Simulation summary

Zn2SnSiO6 (space group R3, #146) (ε_biax = +1% in the (11-20) plane) was studied in rigid-ion Morse (force field), where its energy relative to the unstrained cell equals 2.220 meV/atom and its mean in-plane stress, positive in tension equals 3.560 GPa.

Rb2PbO3 (space group Cmc21, #36) (ε_biax = -2% in the (001) plane) was studied in PBE, where its volume equals 20.6 Å³/atom. In the lab, unstrained Rb2PbO3 (Cmc21) shows a volume of 20.34 Å³/atom (diffraction).

Within PBE+U, CsK2MnF5 (space group P4/mbm, #127) is found to have a formation energy of -2.88 eV/atom.

Within LAK, Zn4SSe3 (space group R3m, #160) (remark: doubtful: it includes the strain energy of another functional's geometry) is found to have a formation energy of -0.94 eV/atom.

CsCrP2Se7 (space group C2, #5) (+1% [100] uniaxial strain, lateral dimensions fixed) was studied in PBEsol, where its net magnetic moment equals 0.27 μB/atom.

SrTi2GeO6 (space group P4/mmm, #123) (under 6 GPa) was studied in mBJ (remark: doubtful), where its hole mass (harmonic mean over directions) equals 1.385 m_e.

Within LDA, phase III KNO3 (+3% [1-100] uniaxial strain, lateral dimensions fixed) (remark: doubtful: it relaxed to a cell whose proportions differ from the given one's by over 8%) is found to have an energy relative to the unstrained cell of 2.368 meV/atom and a uniaxial stress, positive in tension of 1.815 GPa.

CaSi2 (space group P4132, #213) was studied in PBE, where its lowest optical phonon at the zone centre (negative if imaginary) equals 61.44 cm⁻¹.

Within PBE, MgO (ε_biax = -2.4% in the (001) plane) is found to have a hole mass (harmonic mean over directions) of 0.913 m_e, an energy relative to the unstrained cell of 11.90 meV/atom and a mean in-plane stress, positive in tension of -8.575 GPa.

Within PBE+D3(BJ), NaZn2Ge2 (space group I4/mmm, #139) is found to have a density of states within about 0.2 eV of the Fermi level of 0.193 states/eV per atom.

Sn2CGe (space group R3m) (-0.5% biaxial strain in the (10-10) plane) was studied in PBE, where its volume equals 22.8 Å³/atom.

Within PET-OMAD-S (machine-learned potential), C3Si (space group P-4m2, #115) (ε_biax = -2% in the (001) plane) is found to have an energy relative to the unstrained cell of 12.04 meV/atom and a mean in-plane stress, positive in tension of -12.78 GPa.

Within SCAN, Sr2ZrSnO6 (space group P4/mmm, #123) (remark: doubtful: it includes the strain energy of another functional's geometry) is found to have a formation energy of -3.08 eV/atom.

Mn3Ga (space group Pm-3n, #223) (under uniaxial strain of -0.5% in the [111] direction) was studied in PBEsol, where its density of states within about 0.2 eV of the Fermi level equals 1.424 states/eV per atom, its spin polarisation near the Fermi level equals 31.47 %, its largest spin moment on one atom equals 0.290 μB, its energy relative to the unstrained cell equals 0.191 meV/atom and its uniaxial stress, positive in tension equals -0.946 GPa. In the lab, unstrained Mn3Ga (I4/mmm) shows an ordered moment of 2 μB (powder, for Mn, neutron diffraction).

TaTiO4 (space group P21/c, #14) was studied in PBE, where its density equals 7.667 g/cm³, its mean distance to the nearest neighbour equals 2.016 Å, its lattice constant a equals 5.020 Å, its lattice constant b equals 5.016 Å, its lattice constant c equals 5.044 Å and its β of the conventional cell equals 93.04 °.

Within GFN1-xTB (tight binding), In4N3As (space group Pmm2) is found to have a volume of 19.1 Å³/atom.

Within Stillinger-Weber (force field), CdHg3Zn2Se6 (space group P3m1, #156) is found to have a lowest optical phonon at the zone centre (negative if imaginary) of 22.85 cm⁻¹.

Within MACE-MPA-0 (machine-learned potential), TaRu3O8 (space group Cmmm) (remark: without LO-TO splitting) is found to have a highest zone-center phonon frequency of 664 cm-1.

In2O2Te (space group I4/mmm, #139) was studied in HSEsol, where its theoretical band gap equals 0.00 eV.

beta-Ge3N4 (space group P63/m, #176) was studied in SevenNet-0 (machine-learned potential), where its volume equals 12.7 Å³/atom.

HfZr3Se8 (space group I-42m, #121) was studied in PBE, where its mean electron effective mass equals 0.21 m_e.

fergusonite LaNbO4 (space group C2/c) (-1% biaxial strain in the (010) plane) was studied in PBEsol, where its volume equals 13.5 Å³/atom. In experiments on unstrained LaNbO4 (C2/c), the volume is 13.85 Å³/atom (diffraction).

LaAgTi2O6 (space group P4/mmm, #123) (+3.6% biaxial strain in (001), no Poisson relaxation) was studied in PBEsol, where its theoretical band gap equals 1.68 eV.

rock-salt SiC (space group Fm-3m) was studied in r2SCAN+D3(BJ), where its volume equals 8.1 Å³/atom. As measured, SiC (R3m) has a volume of 10.34 Å³/atom (diffraction).

Within PBEsol, Zn3InAlO6 (space group R3m, #160) (ε_biax = -1% in the (0001) plane) is found to have a volume of 11.4 Å³/atom.

Within PBEsol, Li2Fe2PAs (space group P4mm, #99) is found to have a density of states within about 0.2 eV of the Fermi level of 0.570 states/eV per atom.

Within PET-OMAD-S (machine-learned potential), Cu2HgBr4 (space group I-42m, #121) is found to have a shear modulus (Hill average) of 6.21 GPa, a Young's modulus (Hill average) of 16.62 GPa, an elastic constant C11 of 23.68 GPa, an elastic constant C12 of 18.06 GPa, an elastic constant C13 of 13.77 GPa and an elastic constant C33 of 19.13 GPa.

MnFeTiO5 (space group Cm, #8) was studied in PBEsol, where its volume equals 11.1 Å³/atom.

Within PBE, Li8SiGeO8 (space group Amm2, #38) (+1.6% [010] uniaxial strain, lateral dimensions fixed) is found to have a hole mass (harmonic mean over directions) of 2.640 m_e.

Within vdW-DF-C09, Co2PtNiSi4 (space group Pm) (+2% biaxial strain in the (010) plane) is found to have a volume of 12.7 Å³/atom.

LiAg2Al (space group Fm-3m, #225) was studied in PBE+D3(BJ), where its density of states within about 0.2 eV of the Fermi level equals 0.264 states/eV per atom and its mean Fermi velocity equals 12.45 10⁵ m/s.

Within PBE, AlF3 (space group Pm-3m, #221) is found to have a static dielectric constant of 4.9. Measurements on AlF3 (R-3c) find a static permittivity of 6.